Simulation summary

Q: What does DFT (PBEsol) give for cubic STO (space group Pm-3m, no. 221) (uniaxial [110] strain of -2%)?
A: The volume per atom is 11.7 Å^3/atom.
As measured, unstrained SrTiO3 (Pm-3m) has a volume of 11.91 Å³/atom (diffraction).

Q: What does rigid-ion Morse (force field) give for monoclinic CaMnO2 (space group C2/m, no. 12) (under biaxial strain of -2.4% in the (001) plane)?
A: The volume per atom is 12.0 Å^3/atom.